FeCo5Ge2 (100) surface (P4/mmm) / r2SCAN meta-GGA / adsorption energy of whole H2O in r2SCAN -0.47 eV
Ag2Ge2O7 (C2/c) / r2SCAN meta-GGA / bulk modulus 52 GPa
Cd3V2O8 (P4332) / r²SCAN+U / mean surface energy of the equilibrium shape 0.75 J/m² / share of the equilibrium shape on its main form of face 100 % / flatness of the equilibrium shape 1 / elongation of the equilibrium shape 1 / sphericity of the equilibrium shape 0.93 / formation energy of a 5 nm particle -1.879 eV per atom
AlB2-type ScB2 (P6/mmm) / r2SCAN meta-GGA / volume 10.1 Å³ per atom; vs experimental value: volume 10.08 Å³/atom (diffraction)
Rh15B16IO48 (P-1) / B3LYP / density 5.74 g/cm³
TiPd12 (Im-3) / RPBE / adsorption energy of CO by RPBE -1.59 eV
Ag2In8As7Te3 (Cm) / r2SCAN meta-GGA / density 5.67 g/cm³ / energy above competing phases 37 meV/atom / cohesive energy 2.92 eV/atom / states at Fermi level 0.20 per eV per atom
TlInCl2 (311) surface (P213) / r²SCAN+rVV10 / surface energy 0.27 J/m²